Calculated properties

According to PBE0, WMoSTe3 (P3m1) (+2.4% shear strain between [11-20] and [0001]) has a calculated direct band gap of 1.775 eV.
According to PBEsol, lutetium ruthenium boride (LuRu3B2) (P6/mmm) (-1.5% equibiaxial strain in (0001)) has an average volume per atom of 12.4 Å^3/atom. As measured, unstrained LuRu3B2 (P6/mmm) has a volume of 12.88 Å³/atom (diffraction).